Computed values

CaGe2As2 (space group R-3m), sheet, 2 layers / r2SCAN meta-GGA / theoretical energy band gap: 0.25 eV
Ti2Ru4PtAl3 (space group R3m), (11-20) surface, 4.3 Å thin film / HSE12 / theoretical energy band gap: 0.00 eV
UPTe (space group I4/mmm), (100) surface, 4.0 Å thin film / rVV10 / theoretical energy band gap: 0.00 eV
Ga4NbVP2O16 (space group I-4) / PBEsol0 / theoretical energy band gap: 6.32 eV
hexagonal lanthanum bromide, (0001) surface, 11.1 Å thin film / sX-LDA / theoretical energy band gap: 4.14 eV; vs experiment: bulk LaBr3 (P63/m): optical gap = 5.4 eV (10 K, synchrotron luminescence excitation spectra)
PbCd3Se2S2 (space group Cm) / N12 / theoretical energy band gap: 1.36 eV
Ga4P3Bi (space group P-43m) / PBEsol+D3 / theoretical energy band gap: 0.00 eV
orthorhombic perovskite YGaO3, (001) surface, 10.5 Å thin film / HSE06 hybrid DFT / theoretical energy band gap: 4.37 eV